| crystal | symmetry | case | lab value | functional | volume [Å³/atom] |
|---|---|---|---|---|---|
| cubic BAs | - | uniaxial strain ∥ [110]: -0.8% | unstrained BAs (F-43m): volume 13.63 Å³/atom (diffraction) | mBEEF | 13.5 |
| Ag1 In1 Mg2 Se4 | No. 8 | - | - | PET-MAD-S 1.6 (machine-learned potential) | 27.1 |
| orthorhombic GeSe | - | uniaxial strain ∥ [010]: +0.5% | unstrained GeSe (Pnma): volume 22.57 Å³/atom (diffraction) | DFT (LDA) | 21.8 |
| Si1 V5 | No. 65 | - | - | r2SCAN+rVV10 | 12.9 |
| ordered Ba0.8Ca0.2Te | No. 139 | under biaxial strain of +2.4% in the (110) plane | - | hybrid DFT (HSE06) | 43.4 |
| As2 Ca1 O8 Pt1 | No. 12 | under biaxial strain of +1% in the (001) plane | - | r2SCAN+SOC | 13.1 |
| Al4SbBi3 | P-43m | - | - | DFT (LDA) | 30.3 |
| Ca3 Hg1 Te6 Zn2 | No. 156 | - | - | DFT (r2SCAN) | 37.0 |
| Al2 In1 P2 Sb1 | No. 44 | - | - | DFT (r2SCAN) | 24.8 |
| Mo2 P4 Ta1 Ti1 | No. 38 | - | - | DFT-PBEsol | 14.6 |
| Ge1 Sc2 Te1 | No. 166 | - | - | DFT-PBEsol | 22.4 |
| Pt2AgGa | Fmmm | - | - | DFT-PBEsol | 15.1 |
| C1 Sn7 | No. 6 | - | - | DFT (LDA) | 27.7 |
| TaNi2Cu | P4/mmm | - | - | EAM (force field) | 12.9 |
| Cd2 In1 K1 Se3 Te1 | No. 8 | - | - | r2SCAN+D3(BJ)-ATM | 31.6 |
| ZrAlN2 | I41/amd | - | - | SG4 | 10.3 |